Computed values

At the r2SCAN+rVV10 level, silver metaborate (AgBO2) (space group I-42d) shows an E_f of -1.6 eV per atom.
At the Stillinger-Weber (force field) level, ordered Hg0.8Zn0.2S (space group I-4m2) (+1% [100] uniaxial strain, lateral dimensions fixed) shows a wavenumber of the lowest-lying optical phonon at the Brillouin zone centre (negative if imaginary) of 32.31 cm^-1.
At the DFT-LDA level, L10 IrMn (space group P4/mmm) shows a DOS within ~0.4 eV of EF of 1.085 states/eV per atom and a maximum spin magnetic moment on a single atom of 2.224 Bohr magnetons.
At the DFT-LDA level, Pd3Cu (space group I4/mmm) (remark: doubtful: the average over energy may be far from the value at the Fermi level itself, and can even change the other way) shows a DOS within ~0.2 eV of EF of 1.311 states/eV per atom.
According to r2SCAN meta-GGA, Ti4Pt3Cu (space group Pmmm) has an E_f of -0.8 eV per atom.
At the SevenNet-0 (machine-learned potential) level, Nb2Al (space group I4/mmm) (on the lattice of Nb2In) shows a wavenumber of the lowest-lying optical phonon at the Brillouin zone centre (negative if imaginary) of 107.2 cm^-1.
At the r2SCAN meta-GGA level, ordered MgS0.25Se0.75 (space group Pm-3m) shows an atomic volume of 20 Å³/atom.
At the r2SCAN meta-GGA level, Sc3HfSb2C2 (space group P3m1) shows an E_f of -0.9 eV per atom.
According to HSE06 hybrid DFT, SrPd2P2 (space group P4/mmm) has an E_f of -0.9 eV per atom.
At the PET-OMat-S (machine-learned potential) level, MgZn4Se2Te3 (space group R3m) shows an E_f of -0.6 eV per atom.
At the HSE06 hybrid DFT level, ScPdCu3Ni (space group R3m) shows a DOS within ~0.4 eV of EF of 0.348 states/eV per atom, a highest Γ-point phonon frequency of the simulation cell of 338.9 cm^-1 and an energy of mixing ΔE_mix (reference states: ScPdNi4 and ScPdCu4, both in space group F-43m) of -23.14 meV per atom.
According to PET-OMAD-S (machine-learned potential), 4H-zinc sulphide (+1.6% [0001] uniaxial strain) has an atomic volume of 19 Å³/atom. In experiments on unstrained ZnS (4-layer polytype, P63mc), the volume is 19.81 Å³/atom (diffraction).